Simulation summary

With r2SCAN, we obtain for Ti3BeN (Cmcm) a calculated bandgap of 0.00 eV.
Calculations on triclinic W4Si8N16Se3 (P-1) with HSE06 yield a calculated bandgap of 1.87 eV.
Experiment gives PbO (P4/nmm) a band gap of 1.9 eV (tetragonal alpha-PbO, optical measurement). With DD-RSH-CAM with spin-orbit coupling, we obtain for tetragonal lead(II) oxide a calculated bandgap of 1.99 eV.
With r2SCAN+U+rVV10, we obtain for orthorhombic Be2MnO3 (Pbca) a calculated bandgap of 2.51 eV.
Calculations on Rb2Se (P-62m) with DD-RSH-CAM with spin-orbit coupling yield a calculated bandgap of 3.58 eV.
In the lab, GeSe0.5S0.5 (alloy, Pnma) shows a band gap of 1.38 eV (polarised absorption and photoreflectance). Calculations on rhombohedral ordered GeSe0.5S0.5 (R3m) with DD-RSH-CAM with spin-orbit coupling yield a calculated bandgap of 0.50 eV.
With HSE06, we obtain for tetragonal Cs2FeF6 (I4/mmm) a calculated bandgap of 2.25 eV.
With PBE, we obtain for hexagonal RuRh (P-6m2) a calculated bandgap of 0.00 eV.